Computed values

At the r2SCAN level, inverse spinel iron orthotitanate in Imma shows a computed band gap of 0.00 eV. As measured, Fe2TiO4 (Fd-3m) has a band gap of 2.12 eV.

At the G₀W₀@r2SCAN level, orthorhombic BaV2O6·H2O in P2_12_12_1 (with r2SCAN cell and atomic positions) shows a computed band gap of 5.38 eV.

At the GW (G₀W₀@r2SCAN) level, YZr4O9 in P1 shows a computed band gap of 0.98 eV.

According to r2SCAN+rVV10, monoclinic Ba8As3P2 in P2/m has a computed band gap of 0.46 eV.

According to HSE06, Sr6TiRu2O12 in C2/m has a computed band gap of 1.47 eV.

At the HSE06 level, monoclinic Rb8I4Br3 in C2/m shows a computed band gap of 0.61 eV.

At the G₀W₀@r2SCAN, plus r2SCAN's shift by spin-orbit coupling level, kesterite copper zinc germanium selenide (with r2SCAN cell and atomic positions) shows a computed band gap of 0.88 eV. In experiments on Cu2ZnGeSe4 (I-4), the band gap is 1.38 eV (powder, diffuse reflectance).

At the HSE06 level, a statistically disordered mixed crystal of Zn0.25Mn0.75Se in F-43m shows a computed band gap of 2.99 eV.